First-principles data

## Ti<sub>5</sub>NiSb<sub>3</sub> in P6<sub>3</sub>/mcm, Hf atom occupying a Ti lattice site (8-fold site), site fraction 1/20
DFT-HSE06 results
energy of substitution: 0.4 eV

## rosiaite-type MnSb<sub>2</sub>O<sub>6</sub>
DFT-r2SCAN results
cell parameter a: 5.216 Å
cell parameter along the c axis: 4.639 Å
experimental value: a = 5.207, c = 4.663 Å (298 K, diffraction)

## Sc<sub>4</sub>Co<sub>5</sub>RhSn<sub>4</sub> in Pm
PET-OMat-S (machine-learned potential) results
atomic volume: 17 Å³/atom

## Y<sub>3</sub>Cu<sub>4</sub>Si<sub>2</sub> in C2/m, neutral Y-site vacancy (site 2 of 2), 27-atom supercell, elemental reference states
DFT-HSE06 results
remark: doubtful: it includes the strain energy of another functional's geometry
defect formation enthalpy ΔH<sub>f</sub>: 4.2 eV